Computed values

Within HSE06, trigonal CsNaAu [No. 164] is found to have a calculated band gap of 0.00 eV. Within HSE06, orthorhombic IrTe₂I [No. 29] is found to have a calculated band gap of 1.42 eV. Within r2SCAN+U, tetragonal K₄Co₃FeO₈ [No. 81] is found to have a calculated band gap of 1.29 eV. Within r2SCAN, orthorhombic KLiZrF₆ [No. 71] is found to have a calculated band gap of 7.05 eV. Within HSE06, Sr2Sb2O3Se2 [C2] is found to have a calculated band gap of 2.08 eV. K4ThO4 [C2/m] was studied in r2SCAN, where its calculated band gap equals 1.70 eV. monoclinic MgMnFeF₆ [No. 12] was studied in r2SCAN+U, where its calculated band gap equals 3.07 eV. Within HSE06, elpasolite-type Rb₂NaAlF₆ is found to have a calculated band gap of 9.48 eV. Within HSE06, hexagonal LaBeBO₄ [No. 173] is found to have a calculated band gap of 5.99 eV. CsPb [C2/c] was studied in HSE06, where its calculated band gap equals 1.00 eV. Experimentally, Li2CO3 (C2/c) has an optical gap of 7.5 eV (roughly, between 7.1 and 7.6 eV by the onset's assumed shape, at 295 K, by reflection electron energy loss spectroscopy). Within r2SCAN+rVV10, monoclinic Li₂CO₃ (lithium carbonate) [No. 5] is found to have a calculated band gap of 5.75 eV. Li3TaS4 [Pmn21] was studied in r2SCAN+rVV10, where its calculated band gap equals 3.24 eV. RbTaNiAs2 [I-4m2] was studied in HSE06, where its calculated band gap equals 0.33 eV. Within HSE06, Lu2BeSe4 [Fd-3m] is found to have a calculated band gap of 1.02 eV. Experimentally, BaFe4Sb12 (Im-3) has a band gap of 0 eV (a metal, no gap). skutterudite BaFe₄Sb₁₂ was studied in r2SCAN, where its calculated band gap equals 0.00 eV. Within HSE06, rhombohedral RbSbF₆ (rubidium hexafluoroantimonate) [No. 148] is found to have a calculated band gap of 7.75 eV. Within r2SCAN, tetragonal V₄SnTe [No. 107] is found to have a calculated band gap of 0.00 eV. BaHgO2 [P63/mmc] was studied in HSE06, where its calculated band gap equals 3.97 eV. trigonal Sr₂ZnO₂I₂ [No. 164] was studied in HSE06, where its calculated band gap equals 1.57 eV. Within HSE06, Sn2Sb2Te5 [P-3m1] is found to have a calculated band gap of 0.44 eV. Within r2SCAN, orthorhombic CsAgPd₂F₆ [No. 31] is found to have a calculated band gap of 1.79 eV. Sr2NH [R-3m] was studied in GW (G0W0@HSE06), where its calculated band gap equals 3.21 eV. Within r2SCAN+rVV10, H4P2O7 [P1] is found to have a calculated band gap of 6.61 eV. Within PBE, hexagonal La₅Pb₃ [No. 193] (NSP calculation) is found to have a calculated band gap of 0.00 eV. rhombohedral Y₃ScO₆ [No. 148] was studied in r2SCANh, where its calculated band gap equals 6.04 eV. LuTaO4 [P21] was studied in HSE06, where its calculated band gap equals 5.24 eV. orthorhombic AgInOCl₂ [No. 59] was studied in HSE06, where its calculated band gap equals 1.30 eV. Measurements on AgIn5S8 (alloy, Fd-3m) find a band gap of 1.84 eV (ellipsometry). cubic spinel AgIn₅S₈ [No. 216] was studied in r2SCAN, where its calculated band gap equals 0.44 eV. As measured, KTaO3 (Pm-3m) has a band gap of 3.6 eV (n-type). KTaO3 [Pm-3m] was studied in r2SCAN, where its calculated band gap equals 2.62 eV. Within r2SCAN+rVV10, Cs2AgNbSe4 [Fddd] is found to have a calculated band gap of 2.08 eV. hexagonal ordered Ta₀.₅Nb₀.₅C [No. 194] was studied in r2SCAN, where its calculated band gap equals 0.00 eV. Within HSE06, full-Heusler Ba₂AuSb is found to have a calculated band gap of 0.97 eV.